Calculated properties

Calculations on tetragonal Li6S2Se [I4/mmm] with TASK yield a calculated smallest direct gap of 5.084 eV.
With QSGW, we obtain for monoclinic H2HgF4 [C2/m] a calculated smallest direct gap of 7.998 eV.
Calculations on monoclinic CaMoO4 [P2/c] with GAM yield a calculated smallest direct gap of 2.897 eV. Measurements on CaMoO4 (tetragonal scheelite, I41/a) find a band gap of 4.5 eV (single crystal, optical absorption).
Calculations on Mg2CdZnTe4 [P-4m2] with rSCAN yield a calculated smallest direct gap of 1.966 eV.